DFT results

Formula	Space group	Case	measured	Theory	Remark	Result
Rb2MnCl6	Fm-3m	-	-	HISS	-	theoretical widest gap near the Fermi level 2.343 eV; theoretical gap between filled and empty levels 2.343 eV; largest spin moment on one atom 3.363 μB
AgAs2	P2_1/c	Au_Ag defect, 1 in 8	-	DFT-HSE06	-	theoretical widest gap near the Fermi level 0.842 eV; theoretical gap between filled and empty levels 0.842 eV
ordered GaAs0.75Sb0.25	P1	Fe_Ga defect (site 8 of 8), 1 in 16	GaAs0.75Sb0.25 (alloy, F-43m): band gap = 1.08 eV (film, 300 K, photoemission)	r²SCAN50	doubtful: the cell isn't fully relaxed	theoretical widest gap near the Fermi level 0.959 eV; theoretical gap between filled and empty levels 0.000 eV; net spin moment of the cell 3.5 μB; largest spin moment on one atom 3.724 μB
SrAl2Ge2O8	P-3	S substituting for O (2-fold site), 1 in 24	-	DD-PBE0	-	theoretical widest gap near the Fermi level 5.946 eV; theoretical gap between filled and empty levels 5.946 eV
CdAt3	C2	Br substituting for At (site 1 of 4), 1 in 24	-	DFT-r2SCAN	-	theoretical widest gap near the Fermi level 1.758 eV; theoretical gap between filled and empty levels 1.758 eV
La6MoO12	R-3	S_O defect (next to 1 Mo), 2.78% S	-	DFT-HSE06	-	theoretical widest gap near the Fermi level 3.345 eV; theoretical gap between filled and empty levels 3.345 eV
Cd5Hg3Te8	Cm	Al substituting for Hg (site 3 of 3), 1 in 9	-	DFT-HSE06	doubtful	theoretical widest gap near the Fermi level 0.482 eV
NaCl-type cadmium sulfide	-	Fe_Cd defect, 1 in 27	undoped CdS (wurtzite, zincblende): band gap = 2.42 eV (300 K, direct)	DFT-HSE06	doubtful: the step to a band edge, which was taken from another method's bands, may not hold here	theoretical widest gap near the Fermi level 1.704 eV
La3ScO6	Cmc21	-	-	RS-DDH	-	theoretical widest gap near the Fermi level 6.148 eV; theoretical gap between filled and empty levels 6.148 eV
ordered MoS1.75Te0.25	P3m1	V_Mo^{×} defect (site 3 of 4), 36-atom cell	-	HSE06+D3(BJ)	-	theoretical widest gap near the Fermi level 0.872 eV; theoretical gap between filled and empty levels 0.872 eV
Al2S2Se	I4_1md	-	-	DFT-HSE06	-	theoretical widest gap near the Fermi level 3.862 eV; theoretical gap between filled and empty levels 3.862 eV
Bi3Cl2Sb9Se10Te6	P1	far pair	-	HSE06+D3(BJ)	-	theoretical widest gap near the Fermi level 0.570 eV; theoretical gap between filled and empty levels 0.000 eV
BaBiLi	P6_3/mmc	Ba_Li^{×} defect, 24-atom cell	-	DFT-PBEsol	-	theoretical widest gap near the Fermi level 0.517 eV; theoretical gap between filled and empty levels 0.000 eV
1T-titanium disulfide	P-3m1	Se_Ti defect, 1 in 9	TiS2 (P-3m1): band gap = 0.3 eV (give or take 0.1, an indirect gap, at an unstated temperature, by angle-resolved photoemission, on a nearly stoichiometric sample)	optB88-vdW	-	theoretical widest gap near the Fermi level 0.225 eV; theoretical gap between filled and empty levels 0.225 eV
cadmium stannate	Pbam	-	-	WC	-	theoretical widest gap near the Fermi level 0.452 eV; theoretical gap between filled and empty levels 0.452 eV
red lead	Pbam	Hf_Pb defect (site 1 of 2), 1 in 12	undoped Pb3O4 (red lead, P42/mbc): band gap = 2.25 eV	HISS	-	theoretical widest gap near the Fermi level 2.315 eV; theoretical gap between filled and empty levels 2.315 eV